Calculated properties

Compound & Space group & Method & Remark & Result & experimental value \\
\hline
Fe2GeSe4 & Pmn21 & r2SCAN & - & magnetic moment 0.00 μB/atom & - \\
RbW2I2Br5 & Fdd2, no. 43 & r²SCAN+U & - & formation energy -0.78 eV/atom & - \\
quicklime & P42/mnm, no. 136 & r2SCAN & - & formation energy -3.00 eV/atom & CaO (lime, Fm-3m): formation enthalpy = -635.09 kJ/mol (298 K, calorimetry) \\
rock-salt TiC & Fm-3m & r2SCAN & - & volume 10.1 Å³/atom & volume = 10.13 Å³/atom (diffraction) \\
lithium beryllium phosphate & R3, no. 146 & HSE06 & - & formation energy -2.62 eV/atom & - \\
BaMgSn & P4/nmm & PBE & - & density 4.63 g/cm³; cohesive energy 2.78 eV/atom; states at Fermi level 0.12 per eV per atom & - \\
SrZn2Sb2 & P-3m1, no. 164 & r2SCAN & - & density 5.63 g/cm³; energy above competing phases -42 meV/atom; cohesive energy 2.57 eV/atom & - \\
FeClF2 & P4/mmm, no. 123 & r²SCAN+U & - & volume 17.6 Å³/atom & - \\
Ge5Sb2Te5 & Cm, no. 8 & r²SCAN+D4 & - & density 6.06 g/cm³; energy above competing phases 47 meV/atom & - \\
NiMnFeF6 & P312 & PBE & - & density 4.29 g/cm³; energy above competing phases 125 meV/atom; cohesive energy 4.22 eV/atom & - \\
C11b Zr2Pd & - & PBE & - & density 7.91 g/cm³; energy above competing phases -46 meV/atom; cohesive energy 5.86 eV/atom; states at Fermi level 0.70 per eV per atom & Zr2Pd (amorphous): density = 7.84 g/cm³ (melt-spun metallic glass, nominal composition) \\
Cs2KYI6 & Fm-3m, no. 225 & r2SCAN & - & magnetic moment 0.00 μB/atom & - \\
Cu2MgO4 & C2/c, no. 15 & r2SCAN & - & formation energy -1.26 eV/atom & - \\
LiFeF4 & P3121, no. 152 & r²SCAN+U & the magnetic order is undecided & magnetic moment 0.83 μB/atom & - \\
BaAg2Sn2 & I4/mmm, no. 139 & r2SCAN & - & bulk modulus 54 GPa & - \\
KNO & P21/c, no. 14 & PBEsol, at 300 K with vibrations & - & volume at 300 K with vibrations by PBEsol 16.14 Å³ per atom & - \\